Computed values

formula	symmetry	system	functional	remark	result	experiment
calcium titanium lead oxide (CaTiPb2O6)	F-43m	-	HSEsol+SOC	-	calculated band gap 3.50 eV	-
Tl3AsS3	R3m	-	SevenNet-0 (machine-learned potential)	doubtful: it relaxed to a cell whose proportions differ from the given one's by over 8%	atomic volume 29.5 Å³/atom	volume = 26.41 Å³/atom (diffraction)
AuAg3	Pmm2	-	HSE06	doubtful: it includes the strain energy of another functional's geometry	ΔEf -0.02 eV/atom	-
Ta4Os2NiPdSn4	I-4	(001) plane strained biaxially by +3%, remaining dimensions unchanged	r²SCAN	doubtful	hole eff. mass (directional harmonic avg.) 0.848 m_0	-
molybdenum cobalt nickel silicide (MoCoNi2Si5)	Imm2	-	SCAN	-	calculated band gap 0.00 eV	-
NaHS	Aem2	lattice parameters set to AgHS values	rSCAN	-	calculated band gap 3.87 eV	-
Zn2HfSiO6	R3	-	PBEsol	-	ΔEf -2.44 eV/atom	-
Bi2Sb2Te3	R-3m	-	rVV10	-	VRH shear modulus G 19.82 GPa; Hill-averaged Young's modulus 50.31 GPa; elastic modulus C11 70.16 GPa; elastic modulus C12 21.66 GPa; elastic modulus C13 26.19 GPa; elastic modulus C33 44.43 GPa	-
AlBNAs	P3m1	-	PET-MAD-S 1.6 (machine-learned potential)	-	ΔEf -0.40 eV/atom	-
ordered Si0.5Ge0.1Sn0.4	R3m	-	GFN1-xTB (tight binding)	-	atomic volume 26.4 Å³/atom	-
cadmium hafnium nitride (CdHfN2)	P3m1	-	LDA	without LO-TO splitting	ω_max(Γ) 673 cm^-1	-
ilmenite-type NiTiO3	-	at 4 gigapascals	HLE17	-	hole eff. mass (directional harmonic avg.) 1.599 m_0; highest spin moment of any atom 1.576 μ_B	NiTiO3 (R-3) at ambient pressure: ordered moment = 2.3 μB (for Ni, neutron diffraction)
molybdenum platinum silicide (MoPt3Si2)	P4/mmm	-	PBEsol	-	average DOS within approximately ±0.2 eV of the Fermi level 0.630 states/eV per atom	-
Cu-Ni-Au-In compound CuNi2AuIn2	Cmmm	-1.5% [001] uniaxial strain	r²SCAN	-	calculated band gap 0.00 eV	-
NiAs-type MgSe	-	-	optB88-vdW	-	VRH shear modulus G 34.90 GPa; Hill-averaged Young's modulus 88.43 GPa; elastic modulus C11 110.9 GPa; elastic modulus C12 46.04 GPa; elastic modulus C13 27.68 GPa	-
TaW3Cu2	Cmmm	-	HSE06	-	ΔEf 0.29 eV/atom	-